r²SCAN+U shifted to the HSE06 gap predicts that Ag2MgMnCl6 (R3) has a refractive index in the long-wavelength limit of 1.86, an ε$_∞$ of 3.44, an index of refraction at 589 nm of 1.89, a static electronic birefringence of 0.038, a birefringence value (Δn) at λ = 589 nm of 0.041 and a reciprocal dispersive power of 38. r²SCAN shifted to the HSE06 gap gives K5Na(S2O6)2Cl2 (P4/mnc) a refractive index in the long-wavelength limit of 1.59, an ε$_∞$ of 2.51, an index of refraction at 589 nm of 1.60, a static electronic birefringence of 0.000, a birefringence value (Δn) at λ = 589 nm of 0.002 and a reciprocal dispersive power of 58. r²SCAN+rVV10 shifted to the HSE06 gap predicts that GaTaOBr4 (C2) has a refractive index in the long-wavelength limit of 2.36, an ε$_∞$ of 5.59, an index of refraction at 589 nm of 2.63, a static electronic birefringence of 0.254, a birefringence value (Δn) at λ = 589 nm of 0.495 and a direct optical absorption onset E$_{onset}$ at 1 μm⁻¹ of 2.39 eV. r²SCAN shifted to the HSE06 gap predicts that Ag9 Al1 S6 (P1, #1) has a refractive index in the long-wavelength limit of 2.86, an ε$_∞$ of 8.20, an index of refraction at 589 nm of 3.03, a static electronic birefringence of 0.071, a birefringence value (Δn) at λ = 589 nm of 0.118 and a direct optical absorption onset E$_{onset}$ at 1 μm⁻¹ of 1.08 eV. r²SCAN+rVV10 shifted to the HSE06 gap gives C$_{21}$H$_{44}$LiN$_3$Si$_2$ (P1, #1) a refractive index in the long-wavelength limit of 1.60, an ε$_∞$ of 2.55, an index of refraction at 589 nm of 1.61, a static electronic birefringence of 0.010, a birefringence value (Δn) at λ = 589 nm of 0.010 and a reciprocal dispersive power of 55. r²SCAN+rVV10 shifted to the HSE06 gap gives Ac1 Na2 Pm1 Te4 (P2/m, #10) a refractive index in the long-wavelength limit of 2.56, an ε$_∞$ of 6.57, an index of refraction at 589 nm of 2.88, a static electronic birefringence of 0.130, a birefringence value (Δn) at λ = 589 nm of 0.222 and a direct optical absorption onset E$_{onset}$ at 1 μm⁻¹ of 2.69 eV. r²SCAN+rVV10 shifted to the HSE06 gap gives Ag1 Cl6 Rb3 Tl2 (C2/m, #12) a refractive index in the long-wavelength limit of 1.79, an ε$_∞$ of 3.21, an index of refraction at 589 nm of 1.83, a static electronic birefringence of 0.026, a birefringence value (Δn) at λ = 589 nm of 0.029 and a reciprocal dispersive power of 28. r²SCAN+rVV10 shifted to the HSE06 gap predicts that Ba5In4Te4S7 (Imm2) has a refractive index in the long-wavelength limit of 2.44, an ε$_∞$ of 5.98, an index of refraction at 589 nm of 2.68, a static electronic birefringence of 0.141, a birefringence value (Δn) at λ = 589 nm of 0.192 and a direct optical absorption onset E$_{onset}$ at 1 μm⁻¹ of 2.42 eV. As measured, ZnGa2O4 (Fd-3m) has a refractive index of 1.91 (spectroscopic ellipsometry) and an electronic permittivity of 3.78 (single crystal, infrared ellipsometry). r²SCAN shifted to the HSE06 gap predicts that ZnGa2O4 (Imma) has a refractive index in the long-wavelength limit of 1.90, an ε$_∞$ of 3.62, an index of refraction at 589 nm of 1.93, a static electronic birefringence of 0.011, a birefringence value (Δn) at λ = 589 nm of 0.010 and a reciprocal dispersive power of 40. r²SCAN shifted to the HSE06 gap gives AgBiS2 (C2/c) a refractive index in the long-wavelength limit of 3.21, an ε$_∞$ of 10.3, an index of refraction at 589 nm of 3.94, a static electronic birefringence of 0.253, a birefringence value (Δn) at λ = 589 nm of 0.624 and a direct optical absorption onset E$_{onset}$ at 1 μm⁻¹ of 1.95 eV. r²SCAN+U shifted to the HSE06 gap gives Ca1 Mn2 O6 Sr1 (I$\bar{4}$2m, #121) a refractive index in the long-wavelength limit of 2.61, an ε$_∞$ of 6.80, an index of refraction at 589 nm of 3.00, a static electronic birefringence of 0.025, a birefringence value (Δn) at λ = 589 nm of 0.067 and a direct optical absorption onset E$_{onset}$ at 1 μm⁻¹ of 2.49 eV. r²SCAN shifted to the HSE06 gap gives LiGaGe-type LiZnSb a refractive index in the long-wavelength limit of 3.69, an ε$_∞$ of 13.6, an index of refraction at 589 nm of 4.52, a static electronic birefringence of 0.115, a birefringence value (Δn) at λ = 589 nm of 0.240 and a direct optical absorption onset E$_{onset}$ at 1 μm⁻¹ of 1.54 eV. r²SCAN+rVV10 shifted to the HSE06 gap predicts that CsRb2Hg2Br7 (I4/mmm) has a refractive index in the long-wavelength limit of 2.04, an ε$_∞$ of 4.14, an index of refraction at 589 nm of 2.32, a static electronic birefringence of 0.015, a birefringence value (Δn) at λ = 589 nm of 0.115 and a direct optical absorption onset E$_{onset}$ at 1 μm⁻¹ of 1.90 eV. r²SCAN shifted to the HSE06 gap predicts that Hf2ON2 (P1) has a refractive index in the long-wavelength limit of 2.48, an ε$_∞$ of 6.14, an index of refraction at 589 nm of 2.58, a static electronic birefringence of 0.033, a birefringence value (Δn) at λ = 589 nm of 0.040 and a reciprocal dispersive power of 21. r²SCAN shifted to the HSE06 gap predicts that Ba2 Mo1 N5 Ta1 (Cmc2$_1$, #36) has a refractive index in the long-wavelength limit of 2.57, an ε$_∞$ of 6.59, an index of refraction at 589 nm of 2.75, a static electronic birefringence of 0.278, a birefringence value (Δn) at λ = 589 nm of 0.391 and a direct optical absorption onset E$_{onset}$ at 1 μm⁻¹ of 2.66 eV. r²SCAN shifted to the HSE06 gap predicts that Cu2 S3 Sr2 (C2/m, #12) has a refractive index in the long-wavelength limit of 2.38, an ε$_∞$ of 5.66, an index of refraction at 589 nm of 2.59, a static electronic birefringence of 0.178, a birefringence value (Δn) at λ = 589 nm of 0.248 and a direct optical absorption onset E$_{onset}$ at 1 μm⁻¹ of 2.38 eV. r²SCAN shifted to the HSE06 gap predicts that Ge1 K4 Sn1 Zn2 (Amm2, #38) has a refractive index in the long-wavelength limit of 3.05, an ε$_∞$ of 9.30, an index of refraction at 589 nm of 4.45, a static electronic birefringence of 0.609, a birefringence value (Δn) at λ = 589 nm of 1.515 and a direct optical absorption onset E$_{onset}$ at 1 μm⁻¹ of 1.05 eV. r²SCAN shifted to the HSE06 gap predicts that Ge1 Li1 Pd1 Sc1 (F$\bar{4}$3m, #216) has a refractive index in the long-wavelength limit of 4.26, an ε$_∞$ of 18.2, an index of refraction at 589 nm of 4.44, a direct optical absorption onset E$_{onset}$ at 1 μm⁻¹ of 1.29 eV, a calculated energy difference ΔE (absorption onset minus band gap) of 0.50 eV and a direct optical absorption onset E$_{onset}$ at 10 μm⁻¹ of 1.30 eV. r²SCAN+U+rVV10 shifted to the HSE06 gap predicts that Mn2 O6 Pd1 (P$\bar{3}$1m, #162) has a refractive index in the long-wavelength limit of 2.62, an ε$_∞$ of 6.87, an index of refraction at 589 nm of 2.80, a static electronic birefringence of 0.610, a birefringence value (Δn) at λ = 589 nm of 0.722 and a reciprocal dispersive power of 11. r²SCAN+rVV10 shifted to the HSE06 gap gives Pa1 Rb1 S1 Se2 (P4/mmm, #123) a refractive index in the long-wavelength limit of 2.77, an ε$_∞$ of 7.67, an index of refraction at 589 nm of 2.90, a static electronic birefringence of 0.131, a birefringence value (Δn) at λ = 589 nm of 0.026 and a direct optical absorption onset E$_{onset}$ at 1 μm⁻¹ of 1.65 eV. r²SCAN shifted to the HSE06 gap predicts that NaAs (P212121) has a refractive index in the long-wavelength limit of 2.93, an ε$_∞$ of 8.60, an index of refraction at 589 nm of 3.56, a static electronic birefringence of 0.370, a birefringence value (Δn) at λ = 589 nm of 0.351 and a direct optical absorption onset E$_{onset}$ at 1 μm⁻¹ of 1.23 eV. r²SCAN+rVV10 shifted to the HSE06 gap predicts that Br6 Er1 Na3 (C2, #5) has a refractive index in the long-wavelength limit of 1.74, an ε$_∞$ of 3.03, an index of refraction at 589 nm of 1.77, a static electronic birefringence of 0.009, a birefringence value (Δn) at λ = 589 nm of 0.009 and a reciprocal dispersive power of 34. r²SCAN shifted to the HSE06 gap predicts that In1 Pd2 Sb1 Zr2 (I$\bar{4}$2d, #122) has a refractive index in the long-wavelength limit of 4.41, an ε$_∞$ of 19.4, an index of refraction at 589 nm of 4.92, a static electronic birefringence of 0.007, a birefringence value (Δn) at λ = 589 nm of 0.402 and a direct optical absorption onset E$_{onset}$ at 1 μm⁻¹ of 0.82 eV. r²SCAN shifted to the HSE06 gap gives La2P4O13 (C2/c) a refractive index in the long-wavelength limit of 1.61, an ε$_∞$ of 2.60, an index of refraction at 589 nm of 1.62, a static electronic birefringence of 0.028, a birefringence value (Δn) at λ = 589 nm of 0.029 and a reciprocal dispersive power of 75.